Simulation summary

zirconium disulfide, ultrathin sheet, -0.75% uniaxial strain along a shortest lattice vector | WC | CBM depth below vacuum 5.37 eV
HfZr3O8 (P1), -4.5% biaxial strain in the (001) plane | GW (G0W0@PBEsol) | calculated min. direct gap 5.816 eV
TaTiAl10 (P312) | DFT (PBEsol) | density of states within about 0.4 eV of the Fermi energy 0.598 states/eV per atom
HfTa2CN2 (P-3m1) | MACE-MPA-0 (machine-learned potential) (remark: without LO-TO splitting) | highest optical phonon frequency at Γ 592 cm^-1
chalcopyrite MgSiP2 (I-42d), -1.6% uniaxial strain along [001] | DFT (PBEsol) | lowest ω_opt(Γ) (< 0 if imaginary) 115.0 cm^-1
NaRb3H4 (Fmm2) | DFT (PBE) | volume 24.9 A^3/atom
AgInSTe (I212121) | PBE+D3 | lowest ω_opt(Γ) (< 0 if imaginary) 13.48 cm^-1
Li2TaNbO6 (R-3) | DFT (PBE) | hole effective mass (harmonic mean over directions) 1.747 m0
EuAgBi (P63/mmc), +1% biaxial strain in the (0001) plane | DFT (PBEsol) | volume 26.7 A^3/atom [observed: unstrained EuAgBi (P63/mmc): volume = 27.94 Å³/atom (diffraction)]
MoO3, sheet | DFT (PBEsol) | CBM depth below vacuum 6.82 eV
MgP2TiSe6 (C2) | PBE+D3(BJ) (remark: not the ground state) | unit-cell parameter a 6.315 angstrom | b-axis lattice constant 10.96 angstrom | c-axis lattice parameter 6.828 angstrom | mass density 4.482 g/cm³ | mean nearest-neighbour distance 2.329 angstrom | β (conventional cell) 107.5 degrees
GaSc2BN4 (Pm), on the lattice of GaAl2BN4 | HSEsol | calculated min. direct gap 3.853 eV
BaSrZr2O6 (Amm2), +4.5% biaxial strain in the (001) plane | DFT (PBEsol) | maximum first-shell Zr–neighbour separation r_max 2.210 angstrom | strain component in the direction normal to (001) -3.221 %
Sr2FeH6 (Fm-3m) | GW (G0W0@PBE) | calculated min. direct gap 2.444 eV
GeSc2SeTe3 (Imm2), +1.5% uniaxial strain along [001] | DFT (PBEsol) | unit-cell parameter a 5.701 angstrom | b-axis lattice constant 5.793 angstrom | c-axis lattice parameter 11.39 angstrom | mass density 5.511 g/cm³ | mean nearest-neighbour distance 2.756 angstrom | shortest Ge–neighbor distance in the first coordination shell 2.573 angstrom
MnCoPtNi (Pmmm) | vdW-DF2 | density of states within about 0.2 eV of the Fermi energy 1.072 states/eV per atom | mean Fermi speed 2.953 10⁵ m/s | DOS spin polarization near EF -51.55 % | largest on-site spin moment 3.628 μB
L12 Ni3Pt (Pm-3m) | PET-OMat-S (machine-learned potential) | longitudinal wave velocity of the polycrystalline aggregate 5.058 km s⁻¹ | speed of sound (shear waves, polycrystal) 2.645 km s⁻¹ | θD^el 383.6 K
Na4HgTl3 (P-4m2) | DFT (PBEsol) | lowest ω_opt(Γ) (< 0 if imaginary) 29.21 cm^-1
Pt3PdGe2Si2 (Pm) | PET-OMat-S (machine-learned potential) | modulus of rigidity (Hill average) 52.18 GPa | VRH-averaged elastic modulus E 140.4 GPa | Voigt-Reuss-Hill Poisson ratio ν_VRH 0.346 | longitudinal wave velocity of the polycrystalline aggregate 4.370 km s⁻¹ | speed of sound (shear waves, polycrystal) 2.123 km s⁻¹ | θD^el 281.8 K
InGa3Al2P2As4 (P1), P1 order with 36% unlike pairs | PET-OMAD-S (machine-learned potential) | volume 22.7 A^3/atom
W4Ag3 (Fmm2) | SevenNet-l3i5 (machine-learned potential) | volume 16.8 A^3/atom
Al3InSb4 (P-43m) | DFT (PBE) | lowest ω_opt(Γ) (< 0 if imaginary) 51.82 cm^-1 | signed birefringence (nε − nω) 0.000
CaMg2PBi (P3m1), +1.2% biaxial strain in the (11-20) plane | DFT (PBEsol) | unit-cell parameter a 4.501 angstrom | c-axis lattice parameter 7.342 angstrom | mass density 4.280 g/cm³ | mean nearest-neighbour distance 2.761 angstrom | shortest Mg–neighbor distance in the first coordination shell 2.619 angstrom | maximum first-shell Mg–neighbour separation r_max 2.824 angstrom
matlockite-type SrFCl | r2SCAN meta-GGA | volume 19.8 A^3/atom [observed: volume = 19.74 Å³/atom (diffraction)]
KSrZrNbO6 (F-43m) | LAK | volume 13.8 A^3/atom
NaCaNbBiO6 (F-43m) | MACE-MPA-0 (machine-learned potential) | volume 14.9 A^3/atom
Pd2As (Cmc21), +0.75% biaxial strain in the (001) plane | SevenNet-0 (machine-learned potential) | volume 16.1 A^3/atom [observed: unstrained Pd2As (Cmc21): volume = 14.98 Å³/atom (diffraction)]
ReMoSe4 (P-6m2) | DFT-LDA (remark: doubtful: it includes the strain energy of another functional's geometry) | E_f -0.42 eV/atom
NaCl-type lithium hydride, +1.6% uniaxial strain along [111] | PBEsol+D3(BJ) | volume 7.4 A^3/atom [observed: unstrained LiH (Fm-3m): volume = 8.16 Å³/atom (diffraction)]
rock-salt GeS (Fm-3m), at 2 GPa | MACE-MPA-0 (machine-learned potential) | volume 19.8 A^3/atom [observed: GeS (Pnma) at ambient pressure: volume = 20.48 Å³/atom (diffraction)]
BST50 (I4mm), +4.5% uniaxial strain along [100], other dimensions held | DFT (PBEsol) (remark: without LO-TO splitting) | highest optical phonon frequency at Γ 752 cm^-1
Co3Ni2Si10 (Immm), -1.5% biaxial strain in the (001) plane | DFT (PBEsol) (remark: doubtful) | energy relative to the unstrained structure 6.580 meV atom⁻¹